compound; symmetry; system; experiment; theory; theoretical E_gap [eV]
Al5GaN6; P31m, no. 157; uniaxial [0001] strain of -4.5%, laterally clamped; -; HSE06@PBE; 5.29
ScAl3N4; Pm-3m, no. 221; at 4 gigapascals; -; WC; 1.98
YPdBi; F-43m; on the lattice of YNiBi; unstrained YPdBi (F-43m): band gap = 0.1 eV (4.6 K, scanning tunnelling spectroscopy); r2SCAN; 0.22
RbKHgO2; I4mm; -; -; PBE0@PBE; 4.29